According to DFT (PBEsol), monoclinic CdHg4Se4Te [Cm] has an average volume per atom of 29.7 Å^3/atom. According to r²SCAN-L, tetragonal PdAu2InSb2 [P-4m2] has an average volume per atom of 23.6 Å^3/atom. According to DFT (PBEsol), orthorhombic IrWO5 [Amm2] has an average volume per atom of 12.9 Å^3/atom. At the r²SCAN+rVV10 level, tetragonal TiVCo2P2 [P-4m2] shows an average volume per atom of 12.9 Å^3/atom. At the mBEEF level, rhombohedral Sr4As2BrI [R-3m] shows an average volume per atom of 35.6 Å^3/atom. According to DFT (PBEsol), orthorhombic K2PbSb2 [Ibam] has an average volume per atom of 40.7 Å^3/atom. At the r2SCAN meta-GGA level, In2Si2O7 [Fd-3m] shows an average volume per atom of 9.5 Å^3/atom. In the lab, In2Si2O7 (C2/m) shows a volume of 11.89 Å³/atom (300 K, diffraction). According to r2SCAN meta-GGA, moncheite (platinum ditelluride) (under uniaxial strain of +1% in the [11-20] direction) has an average volume per atom of 26.1 Å^3/atom. Experimentally, unstrained PtTe2 (P-3m1) has a volume of 24.43 Å³/atom (diffraction). According to PET-MAD-S 1.6+D3(BJ) (machine-learned potential), Al2O3 [C2/m] has an average volume per atom of 9.0 Å^3/atom. As measured, Al2O3 (R-3c) has a volume of 8.47 Å³/atom (diffraction). According to PET-OMat-S+D3(BJ) (machine-learned potential), tetragonal aluminum arsenate [I4_1md] has an average volume per atom of 9.2 Å^3/atom. Measurements on AlAsO4 (P3121) find a volume of 13.66 Å³/atom (diffraction). At the r²SCAN+SOC level, cubic NaMgRhH6 [F-43m] shows an average volume per atom of 8.7 Å^3/atom. According to r²SCAN-L, tetragonal ZrTiPd [P4/mmm] has an average volume per atom of 18.2 Å^3/atom.